First-principles data

Compound, Symmetry, System, Functional, Result, experiment
WNbP2Br2, P-6m2, -, rev-vdW-DF2, lattice constant a 3.268 Å; lattice constant c 12.54 Å; density 7.136 g/cm³; mean distance to the nearest neighbour 2.561 Å; shortest distance from Br to its first shell of neighbours 2.660 Å; longest distance from Br to its first shell of neighbours 2.660 Å, -
SnSi7, R3, -, GGA-PBEsol, lattice constant a 9.660 Å; lattice constant c 5.699 Å; density 3.410 g/cm³; mean distance to the nearest neighbour 2.380 Å; shortest distance from Si to its first shell of neighbours 2.339 Å; longest distance from Si to its first shell of neighbours 2.578 Å, -
Ta3Nb2C5, C2/m, -2.4% biaxial strain in the (010) plane, GGA-PBEsol, lattice constant a 10.17 Å; lattice constant b 3.192 Å; lattice constant c 7.512 Å; density 12.34 g/cm³; mean distance to the nearest neighbour 2.165 Å; shortest distance from Ta to its first shell of neighbours 2.160 Å, -
HfZr2V2N5, R-3m, -, GGA-PBEsol, lattice constant a 3.115 Å; lattice constant c 37.12 Å; density 8.513 g/cm³; mean distance to the nearest neighbour 2.157 Å; shortest distance from V to its first shell of neighbours 2.090 Å; longest distance from V to its first shell of neighbours 2.158 Å, -
CdInAlO4, Imma, -1.2% biaxial strain in the (001) plane, GGA-PBE, lattice constant a 6.022 Å; lattice constant b 6.356 Å; lattice constant c 9.105 Å; density 6.064 g/cm³; mean distance to the nearest neighbour 2.024 Å; shortest distance from O to its first shell of neighbours 1.948 Å, -
intermetallic NiAl2, I4/mmm, +0.5% (001) biaxial strain, GGA-PBEsol, lattice constant a 3.158 Å; lattice constant c 7.940 Å; density 4.724 g/cm³; mean distance to the nearest neighbour 2.527 Å; shortest distance from Al to its first shell of neighbours 2.510 Å; longest distance from Al to its first shell of neighbours 2.715 Å, -
ordered Hf0.5Zr0.5SiO4, I-4m2, under 15 GPa pressure, GGA-PBEsol, lattice constant a 6.442 Å; lattice constant c 5.876 Å; density 6.182 g/cm³; mean distance to the nearest neighbour 1.680 Å; shortest distance from Hf to its first shell of neighbours 2.055 Å; longest distance from Hf to its first shell of neighbours 2.220 Å, -
ordered Hf0.5Ti0.5Si0.5Ge0.5, Pmm2, under 4 GPa pressure, GGA-PBE, lattice constant a 3.775 Å; lattice constant b 7.506 Å; lattice constant c 4.631 Å; density 8.277 g/cm³; mean distance to the nearest neighbour 2.631 Å; shortest distance from Hf to its first shell of neighbours 2.729 Å, -
intermetallic TaNb2MoCo8, R3m, -1% (0001) biaxial strain, GGA-PBEsol, lattice constant a 4.629 Å; lattice constant c 23.08 Å; density 10.86 g/cm³; mean distance to the nearest neighbour 2.422 Å; shortest distance from Nb to its first shell of neighbours 2.638 Å; longest distance from Nb to its first shell of neighbours 2.950 Å, -
Rb2AgCrF6 (rubidium silver chromium fluoride), Fm-3m, -, GGA-PBE, lattice constant a 8.762 Å; density 4.391 g/cm³; mean distance to the nearest neighbour 2.225 Å; shortest distance from F to its first shell of neighbours 1.942 Å; longest distance from F to its first shell of neighbours 1.942 Å, -
CsInCl4 (cesium indium chloride), P42/nmc, -, GGA-PBEsol, lattice constant a 7.185 Å; lattice constant c 8.750 Å; density 2.864 g/cm³; mean distance to the nearest neighbour 2.563 Å; shortest distance from Cs to its first shell of neighbours 3.548 Å; longest distance from Cs to its first shell of neighbours 3.548 Å, -
Zr3Al3C5 (zirconium aluminum carbide), P63/mmc, under 6 GPa pressure, r²SCAN, lattice constant a 3.320 Å; lattice constant c 27.34 Å; density 5.278 g/cm³; mean distance to the nearest neighbour 2.124 Å; shortest distance from Zr to its first shell of neighbours 2.287 Å; longest distance from Zr to its first shell of neighbours 2.469 Å, "Zr3Al3C5 (P63/mmc) at ambient pressure: a = 3.347, c = 27.642 Å (powder, X-ray diffraction), density 5.02 g/cm³ (ceramic)"
In2PI, P3m1, -, PBE+D3(BJ), lattice constant a 4.091 Å; lattice constant c 23.74 Å; density 5.610 g/cm³; mean distance to the nearest neighbour 2.861 Å; shortest distance from In to its first shell of neighbours 2.473 Å; longest distance from In to its first shell of neighbours 3.169 Å, -
ordered PdTe0.5Se1.5, P21, -0.75% (010) biaxial strain, GGA-PBEsol, lattice constant a 6.220 Å; lattice constant b 6.313 Å; lattice constant c 6.232 Å; density 7.837 g/cm³; mean distance to the nearest neighbour 2.557 Å; shortest distance from Pd to its first shell of neighbours 2.526 Å, -
BaFeSiO4, Pnma, -, PBE+U, lattice constant a 11.83 Å; lattice constant b 7.242 Å; lattice constant c 4.930 Å, -
Na2SrV4O12 (sodium strontium vanadium oxide), P4/nbm, uniaxially strained by -1.5% along [110], GGA-PBEsol, lattice constant a 10.50 Å; lattice constant c 5.022 Å; density 3.178 g/cm³; mean distance to the nearest neighbour 1.807 Å; shortest distance from V to its first shell of neighbours 1.651 Å; longest distance from V to its first shell of neighbours 1.797 Å, "unstrained Na2SrV4O12 (P4/nbm): a = 10.634, c = 4.962 Å (powder diffraction)"
WS3 (tungsten sulfide), P-421m, under 2 GPa pressure, PBE+D3(BJ), lattice constant a 10.76 Å; lattice constant c 3.613 Å; density 4.445 g/cm³; mean distance to the nearest neighbour 2.172 Å; shortest distance from S to its first shell of neighbours 2.130 Å; longest distance from S to its first shell of neighbours 2.301 Å, -
Ti7NbN8 (titanium niobium nitride), C2/m, -, GGA-PBEsol, lattice constant a 19.63 Å; lattice constant b 2.985 Å; lattice constant c 5.179 Å; density 5.931 g/cm³; mean distance to the nearest neighbour 2.100 Å; β of the conventional cell 94.97 °, -
TiO2, P3121, -, r²SCAN, lattice constant a 5.720 Å; lattice constant c 6.285 Å; density 2.235 g/cm³; mean distance to the nearest neighbour 1.812 Å; shortest distance from Ti to another atom 1.812 Å, "TiO2 (rutile, P42/mnm): density 4.25 g/cm³"
GaAs (gallium arsenide), -, -, r²SCAN, lattice constant a 5.667 Å; density 5.280 g/cm³; mean distance to the nearest neighbour 2.454 Å; shortest distance from Ga to its first shell of neighbours 2.454 Å; longest distance from Ga to its first shell of neighbours 2.454 Å, "a = 5.653 Å (zincblende, 300 K), density 5.318 g/cm³ (298 K)"
MoReS2Se2, P-6m2, -1% uniaxial strain along [1-100], PBE+D3(BJ), lattice constant a 3.132 Å; lattice constant c 12.57 Å; density 7.796 g/cm³; mean distance to the nearest neighbour 2.464 Å; shortest distance from Mo to its first shell of neighbours 2.395 Å; longest distance from Mo to its first shell of neighbours 2.402 Å, -
ordered Ta1.5Nb0.5O5, Pm, -, DFT-LDA, lattice constant a 3.851 Å; lattice constant b 3.807 Å; lattice constant c 12.90 Å; density 6.989 g/cm³; mean distance to the nearest neighbour 1.895 Å; β of the conventional cell 90.09 °, -
ScCuMn2S4 (scandium copper manganese sulfide), P4/mmm, under 4 GPa pressure, GGA-PBE, lattice constant a 4.334 Å; lattice constant c 6.555 Å; density 4.675 g/cm³; mean distance to the nearest neighbour 2.320 Å; shortest distance from Sc to its first shell of neighbours 2.734 Å; longest distance from Sc to its first shell of neighbours 2.734 Å, -
ordered Sn0.5Ge0.5Te, -, freestanding sheet, GGA-PBEsol, lattice constant a 4.318 Å; lattice constant b 4.415 Å; mean distance to the nearest neighbour 2.793 Å; height between the outermost atoms 3.051 Å, -
AgLiBaGeSe4, I-4, uniaxially strained by +2% along [001], GGA-PBEsol, lattice constant a 6.965 Å; lattice constant c 8.438 Å; density 5.198 g/cm³; mean distance to the nearest neighbour 2.547 Å; shortest distance from Se to its first shell of neighbours 2.366 Å; longest distance from Se to its first shell of neighbours 2.661 Å, -
Ti2Zr2CN3, R-3m, -, r²SCAN, lattice constant a 3.146 Å; lattice constant c 30.80 Å; density 6.267 g/cm³; mean distance to the nearest neighbour 2.213 Å; shortest distance from C to its first shell of neighbours 2.170 Å; longest distance from C to its first shell of neighbours 2.170 Å, -
ZnPb2SnO5, P3m1, +1.6% biaxial strain in the (0001) plane, rev-vdW-DF2, lattice constant a 3.405 Å; lattice constant c 14.52 Å; density 7.731 g/cm³; mean distance to the nearest neighbour 2.174 Å; shortest distance from Sn to its first shell of neighbours 2.150 Å; longest distance from Sn to its first shell of neighbours 2.214 Å, -
K2Se (potassium selenide), P63/mmc, under 0.5 GPa pressure, GGA-PBE, lattice constant a 5.478 Å; lattice constant c 7.375 Å; density 2.723 g/cm³; mean distance to the nearest neighbour 3.329 Å; mean distance from the K site to its first shell of neighbours 3.576 Å, K2Se (phase not stated) at ambient pressure: density 2.29 g/cm³ (cubic)
hcp Co, P63/mmc, -, GGA-PBEsol, lattice constant a 2.455 Å; lattice constant c 3.970 Å; density 9.447 g/cm³; mean distance to the nearest neighbour 2.439 Å; shortest distance from Co to another atom 2.439 Å, "a = 2.507, c = 4.072 Å (hcp, 298 K), density 8.9 g/cm³ (α, hcp, 293 K)"
BiSbS2I2, Pmn21, uniaxially strained by +1% along [100], PBE+D3(BJ), lattice constant a 4.142 Å; lattice constant b 8.425 Å; lattice constant c 10.13 Å; density 6.096 g/cm³; mean distance to the nearest neighbour 2.771 Å; shortest distance from Bi to its first shell of neighbours 2.643 Å, -
ordered In0.5Ga0.5As, P3m1, -, GGA-PBE, lattice constant a 4.211 Å; lattice constant c 13.92 Å; density 5.198 g/cm³; mean distance to the nearest neighbour 2.556 Å, -
Si4C3Ge, P-43m, -, GGA-PBE, lattice constant a 4.698 Å; density 3.538 g/cm³; mean distance to the nearest neighbour 2.010 Å, -